crystal  space group  system  experimental value  method  result
negatively charged NV center in cubic SiC strained by (+1.2%, +1.2%, 0%) with ¹³C and ²⁹Si abundances of 3% and 0.58%  -  -  -  r²SCAN with broken-symmetry determinants  ΔE<sub>ST</sub> (singlet minus triplet) 0.19 eV
H|Si6|H at +1.5% strain with 8×10¹² holes per cm²  -  -  -  Ours   (LDA, charged gate)  Stark contribution to the band-gap shift -77 meV
CsSn<sub>2</sub>O<sub>2</sub>F<sub>5</sub>  Cmmm, no. 65  -  -  r²SCAN+rVV10  CBM effective mass 0.55 m_0
YAl<sub>2</sub>Si<sub>2</sub>  P-3m1, no. 164  (0001)-oriented surface  -  r²SCAN  work function Φ 4.20 eV
ScBO3  C2/c  -  ScBO3 (calcite type, R-3c): density 3.45 g/cm³  r²SCAN  mass per unit volume 3.64 g/cc; energy relative to the most stable decomposition products 24 meV/atom; cohesive energy E<sub>c</sub> 7.00 eV atom⁻¹
ScZr<sub>2</sub>Po<sub>4</sub>Te<sub>2</sub>  C2/m, no. 12  -  -  r²SCAN+rVV10  ΔE<sub>f</sub> -0.90 eV atom⁻¹
calcium–phosphorus pair in a film of Al<sub>2</sub>Ga<sub>19</sub>In<sub>15</sub>N<sub>36</sub> that is 8 nm thick  -  -  -  VASP (HSE06 on PBE+U geometries)  trap energy measured from the top of the valence band 0.8508 eV; energy barrier for electron capture 0.269 eV; base-10 logarithm of the SRH lifetime τ<sub>SRH</sub> -6.30 s; log10(IQE) at J = 10 A cm⁻² 1.87 %
Cr3Si-type Mo<sub>3</sub>Sn  -  -  -  r²SCAN  mass per unit volume 10.22 g/cc; energy relative to the most stable decomposition products 55 meV/atom; cohesive energy E<sub>c</sub> 4.98 eV atom⁻¹; Fermi-level density of states 0.55 per eV per atom
TaRuAs  Pnma, no. 62  -  -  PBEsol  ΔE<sub>f</sub> -0.44 eV atom⁻¹
IrPdCu6  Fm-3m  -  -  r²SCAN  theoretical bandgap energy 0.00 eV
RbAcS<sub>2</sub>  R-3m, no. 166  point defect P<sub>S</sub>  -  r²SCAN, against HSE06's band edges  donor energy level below the bottom of the conduction band 2.72 eV
Cu<sub>2</sub>IBr  P4/nmm, no. 129  -  -  r²SCAN+D4  ΔE<sub>f</sub> -0.22 eV atom⁻¹
Pt<sub>3</sub>AuBi<sub>8</sub>  R-3, no. 148  -  -  r²SCAN+rVV10  magnetic moment per atom 0.00 μB per atom
Rb2Pd3S4  Fmmm  -  -  HSE06  theoretical bandgap energy 2.19 eV
NbGaB  Cmcm, no. 63  -  -  r²SCAN  mass per unit volume 7.57 g/cc; cohesive energy E<sub>c</sub> 5.63 eV atom⁻¹; Fermi-level density of states 0.366 per eV per atom
B2 ScRu  Pm-3m  -  volume 16.43 Å³/atom (diffraction)  r²SCAN  volume per atom 16.3 Å³ per atom
TiN: the TiN(001) surface with 2 Cl and 1 H added, and 1 Ti removed, structure 66dab0  -  -  -  Ours   (PBEsol)  net change in energy since the start -2.11 eV
Zn<sub>4</sub>P<sub>6</sub>N<sub>12</sub>S  I-43m, no. 217  -  -  HSE06  theoretical bandgap energy 5.83 eV
zinc-blende ZnTe  -  -  band gap 2.26 eV (cubic, 300 K), density 5.51 g/cm³ (300 K)  HSE06  theoretical E<sub>g</sub> (direct) 2.15 eV; mass per unit volume 5.51 g/cc; energy relative to the most stable decomposition products -417 meV/atom
Hf<sub>2</sub>NbN<sub>3</sub>  P6<sub>3</sub>/mmc, no. 194  -  -  r²SCAN  magnetic moment per atom 0.00 μB per atom
CaSnO3  Pnma  interstitial H  -  r²SCAN, against HSE06's band edges  acceptor level position above E<sub>v</sub> 4.19 eV
ThNi2  P6/mmm  -  -  r²SCAN+rVV10  mass per unit volume 10.81 g/cc; energy relative to the most stable decomposition products 42 meV/atom; cohesive energy E<sub>c</sub> 5.77 eV atom⁻¹; Fermi-level density of states 1.08 per eV per atom
Pt/Rh(111) with an interlayer of Ni (150 °C)  -  -  -  RPBE adsorption energies and vibrations in a desorption rate by detailed balance  desorption temp. 207 K
TaOCl<sub>2</sub> (tantalum oxydichloride)  C2/m, no. 12  (0 1 0)-oriented surface, atoms: as cut  -  r²SCAN+rVV10  depth of the valence band maximum below the vacuum level in semilocal DFT 5.26 eV; electron affinity χ from a semilocal functional 4.12 eV
Rb<sub>3</sub>IrF<sub>6</sub>  P2<sub>1</sub>/c, no. 14  -  -  HSE06  theoretical bandgap energy 4.70 eV
GaAs, doped with 10^17.65 cm⁻³ Zn, grown at 800 °C with anion share 0.7  -  -  -  Ours   (r²SCAN)  common logarithm of the number of holes per cubic centimeter 17.59; solid solubility as log10(atoms/cm³) 20.67; μ − μ<sub>sat</sub> -1.32 eV
bixbyite scandium sesquioxide  -  -  -  r²SCAN  hydrogenic donor binding energy 98.16 meV; donor Bohr radius 4.7 Å; static relative permittivity ε<sub>r</sub> screening a point charge 15.6
CaSc<sub>2</sub>O<sub>4</sub> (calcium scandium oxide)  Pnma, no. 62  -  -  r²SCAN  ΔE<sub>f</sub> -3.69 eV atom⁻¹
MgAu<sub>4</sub>  I4/m, no. 87  -  -  r²SCAN  ΔE<sub>f</sub> -0.33 eV atom⁻¹
NiSi<sub>3</sub>As  P3m1, no. 156  -  -  r²SCAN  magnetic moment per atom 0.00 μB per atom
KLaO<sub>2</sub>  R-3m, no. 166  -  -  HSE06  theoretical bandgap energy 5.23 eV
LaCuSe<sub>2</sub>  P2<sub>1</sub>/c, no. 14  -  -  the study of doping limits (r²SCAN, against HSE06's band edges)  E<sub>F</sub> − E<sub>V</sub> at the p-type doping limit -0.01 eV; n-type pinning energy below the CBM 0.92 eV; larger of the n-type and p-type doping limits 0.92 eV